Computed values

At the GGA-PBE level, a B dopant on a C site (B<sub>C</sub>) in Ta<sub>3</sub>AlC<sub>2</sub> MAX phase (sublattice concentration 1/16) shows a unit-cell parameter a of 3.108 Å, a lattice parameter c of 19.24 Å, a ⟨d⟩ from the doped site to its 6 NNs of 2.223 Å and an atomic volume change ΔΩ/Ω<sub>0</sub> of 0.370 %. Measurements on LiC (Immm) find a = 3.656, b = 4.834, c = 5.442 Å (single crystal, powder X-ray diffraction, on the paper's own axes) and a density of 1.31 g/cm³ (orthorhombic, X-ray). At the r²SCAN level, LiC (Immm) shows a unit-cell parameter a of 3.606 Å, a b-axis length of 4.815 Å, a lattice parameter c of 5.345 Å, a calculated density of 1.357 g cm⁻³, an average nearest-neighbor distance ⟨d<sub>NN</sub>⟩ of 1.725 Å and a shortest interatomic contact of 1.252 Å. At the GGA-PBE level, a Si dopant on an Al site (Si<sub>Al</sub>) (next to 1 As and 3 Sb) in Al<sub>2</sub>Ga<sub>2</sub>AsPSb<sub>2</sub> (Pm) (Si doping level: 12.5%) shows a unit-cell parameter a of 7.264 Å, a b-axis length of 4.191 Å, a lattice parameter c of 7.259 Å, a ⟨d⟩ from the doped site to its 4 NNs of 2.540 Å and an atomic volume change ΔΩ/Ω<sub>0</sub> of 0.029 %. At the GGA-PBEsol level, GdLuO3 (P3m1) shows a unit-cell parameter a of 3.618 Å and a lattice parameter c of 5.746 Å. According to GGA-PBEsol, a Cd dopant on an Al site (Cd<sub>Al</sub>) in In<sub>5</sub>AlP<sub>6</sub> (P-4m2) (sublattice concentration 1/4) has a unit-cell parameter a of 4.114 Å, a lattice parameter c of 17.50 Å, a ⟨d⟩ from the doped site to its 4 NNs of 2.534 Å and an atomic volume change ΔΩ/Ω<sub>0</sub> of 0.783 %. According to r²SCAN, Cd substituting for In in AuIn2 (Fm-3m) (1 in 16) has a unit-cell parameter a of 6.569 Å, a ⟨d⟩ from the doped site to its 4 NNs of 2.862 Å and an atomic volume change ΔΩ/Ω<sub>0</sub> of -0.117 %. At the GGA-PBEsol level, MnPd<sub>2</sub> (Pnma) shows a unit-cell parameter a of 5.399 Å, a b-axis length of 3.930 Å and a lattice parameter c of 8.039 Å. According to PBE+D3(BJ), NbWS<sub>2</sub>Se<sub>2</sub> (P-6m2) has a unit-cell parameter a of 3.275 Å and a lattice parameter c of 12.41 Å. At the r²SCAN level, Sc<sub>2</sub>In<sub>2</sub>AlN<sub>5</sub> (C2/m) shows a unit-cell parameter a of 10.59 Å, a b-axis length of 3.184 Å, a lattice parameter c of 7.773 Å, a calculated density of 6.087 g cm⁻³, an average nearest-neighbor distance ⟨d<sub>NN</sub>⟩ of 2.181 Å and an angle between the a and c axes of the conventional cell of 119.9 deg. At the PBE+D3(BJ) level, In<sub>4</sub>Ga<sub>2</sub>Se<sub>3</sub>S<sub>3</sub> (Cm) shows a unit-cell parameter a of 11.16 Å, a b-axis length of 3.921 Å, a lattice parameter c of 14.04 Å, a calculated density of 5.374 g cm⁻³, an average nearest-neighbor distance ⟨d<sub>NN</sub>⟩ of 2.560 Å and an angle between the a and c axes of the conventional cell of 110.5 deg. According to LDA, K substituting for Ag in LiAgCl2 (I41/amd) (1 in 8) has a unit-cell parameter a of 5.276 Å, a lattice parameter c of 10.47 Å, a ⟨d⟩ from the doped site to its 6 NNs of 2.804 Å and an atomic volume change ΔΩ/Ω<sub>0</sub> of 2.662 %. At the r²SCAN level, ordered In<sub>0.5</sub>Ga<sub>0.5</sub>Sb (P3m1) shows a unit-cell parameter a of 4.475 Å and a lattice parameter c of 7.398 Å.